Pd3Au7 (C2/m), neutral Pd vacancy (next to 12 Au), 30-atom cell, Au-rich; DFT-r2SCAN; formation enthalpy 0.51 eV
MnGa₂SbO₈ (Cmmm); DFT-PBEsol; density of states within about 0.4 eV of the Fermi energy 0.261 states/eV per atom; near-E_F spin polarization 72.81 %; highest spin magnetic moment among all atomic sites 1.967 μ_B
MgLaAgIn (F-43m), (110) surface, 10.3 Å film; HSE03+SOC (remark: doubtful: it includes the strain energy of another functional's geometry); surface formation energy 0.84 J/m²
Ti-Ta-Mo compound Ti₂TaMo₂ (R3̄m); EAM (force field); lowest zone-centre optic mode frequency (negative when imaginary) 128.8 cm⁻¹
BaSbSe₂F (P2₁/c); HSE12+SOC; calculated lowest direct bandgap 2.029 eV
Mg-Pt-Pd-Au compound Mg₄Pt₂PdAu (R3̄m); PET-OMat-S (machine-learned potential); ΔH_f -0.75 eV/atom
Au₂Ag₆Sb (gold silver antimonide) (Immm), (010) facet, 4.3 Å film; DFT-HSE06; calculated VBM–CBM gap 0.00 eV
W₂Fe₃Si (tungsten iron silicide) (P6₃/mmc), (101̄0) facet, 4.1 Å film; DFT-PBEsol; surface formation energy 3.60 J/m²
Mg2Zn3STe4 (R3m); PET-OMat-S+D3(BJ) (machine-learned potential); elastic modulus C44 14.37 GPa; Poisson's ratio (Voigt–Reuss–Hill average) 0.340; speed of sound (longitudinal, polycrystalline) 3.841 km s⁻¹; shear sound speed (polycrystalline) 1.890 km s⁻¹; Debye temperature Θ_D from the average sound velocity 208.5 K
Ni₅InTe (nickel indium telluride) (P4/mmm), neutral V_In center, 28-atom cell; DFT (LDA); density of states within about 0.4 eV of the Fermi energy 0.822 states/eV per atom
ZrTiN₂H₂ (P4mm); DFT-r2SCAN; enthalpy of mixing ΔH_mix from the P4/nmm end members ZrNH and TiNH 30.66 meV/atom
MgV₂O₄ (magnesium vanadium oxide) (I4₁/amd), Na_Mg center, 1 in 4; DFT-r2SCAN (remark: not the ground state); substitutional energy 1.82 eV
orthorhombic FeS₂; DFT-HSE06; atomic volume 13.6 Å^3/atom; vs measured: volume 13.61 Å³/atom (diffraction)
HfV₆P₄ (hafnium vanadium phosphide) (P6̄m2), neutral vanadium-on-phosphorus antisite defect (9-fold site), 33-atom cell, from the pure elements; MS0 (remark: doubtful: it includes the strain energy of another functional's geometry); formation enthalpy 4.20 eV
MoGe₅N₈ (Pm), middle pair; PET-OMat-S (machine-learned potential); energy change ΔE on forming the pair from isolated defects -0.571 eV
Co-Ni-Cu compound Co₃Ni₃Cu (P6₃/m), (101̄0) facet, 11.3 Å film; DFT (LDA); total magnetic moment per atom 0.99 Bohr magnetons per atom
Sc2BiSbO8 (Cmmm), (100) surface, 10.0 Å film; DFT-r2SCAN; ⟨d_NN⟩ 1.982 angstrom; film thickness t from the outermost nuclear positions 9.312 angstrom; shortest interatomic contact 1.885 angstrom
CaCu6Sb4 (P3), neutral Ca-on-Sb antisite (9-fold site), 33-atom cell, from the pure elements; DFT-PBEsol; formation enthalpy -1.23 eV
La-Ag-Au compound La₆Ag₃Au (Amm2); DFT-PBEsol; atomic volume 27.3 Å^3/atom
Mg2PN3 (Cmc21), Be substituting for Mg, 1 in 16; DFT-HSE06; calculated largest E_g near the Fermi energy 5.192 eV; calculated HOMO-LUMO gap 5.192 eV; vs measured: undoped Mg2PN3 (Cmc21): band gap 5.0 eV (powder, diffuse reflectance)
Ca-Nb-Ir-Pt compound Ca₂Nb₄Ir₃Pt (Amm2); DFT-HSE06 (remark: doubtful: the cell and its end members may not have kept one structure); enthalpy of mixing ΔH_mix from the I4/mmm end members CaNb₂Ir₂ and CaNb₂Pt₂ -13.03 meV/atom
In₂Ga₂PSb₃ (R3̄m), (112̄0) facet, 4.0 Å film; r²SCAN+SOC; calculated VBM–CBM gap 0.00 eV
Zn8SeTe7 (P3m1), neutral H interstitial, 48-atom cell, from the pure elements; r²SCAN+D3(BJ)-ATM (remark: doubtful: it includes the strain energy of another functional's geometry); formation enthalpy 2.04 eV
AuTeH (P1̄), Bi_Te center, 1 in 12; optPBE-vdW (remark: doubtful: it includes the strain energy of another functional's geometry); substitutional energy 0.49 eV
Hf-Ti-Al compound HfTiAl₄ (F4̄3m), neutral Ti_Hf center, 48-atom cell; AM05; density of states within about 0.4 eV of the Fermi energy 0.455 states/eV per atom
Mn₂ZnC (manganese zinc carbide), (112̄0)-cut slab, about 8 Å thick (on the ordered crystal's own axes), with Cu for the outermost Mn; DFT-HSE06; density of states within about 0.2 eV of the Fermi energy 0.262 states/eV per atom; near-E_F spin polarization -2.49 %; highest spin magnetic moment among all atomic sites 2.784 μ_B
In3AlP2SbAs (Cm); DFT (LDA) (remark: doubtful: it includes the strain energy of another functional's geometry); ΔH_f -0.21 eV/atom
Fe₂Ti₃O₈ (iron titanium oxide) (C2/m); DFT-HSE06; highest spin magnetic moment among all atomic sites 3.697 μ_B
Cr4Fe5 (I4/mmm), Co substituting for Cr, 1 in 12; DFT-r2SCAN (remark: doubtful: the cells may be in different spin or electronic states, so their differences needn't come from the stated change); substitutional energy -1.32 eV
Ti7Ni6 (R-3m), (10-11) surface, 4.1 Å film; DFT-HSE06; work function Φ 4.01 eV
BaZn₂AsSb (P4/nmm); DFT (LDA); ΔH_f -0.55 eV/atom
quartz-type GeO₂, Se_O center, 2.08% Se; DFT-r2SCAN; calculated largest E_g near the Fermi energy 2.578 eV; calculated HOMO-LUMO gap 2.578 eV; vs measured: undoped GeO2 (hexagonal, quartz type, P3121): band gap 6.6 eV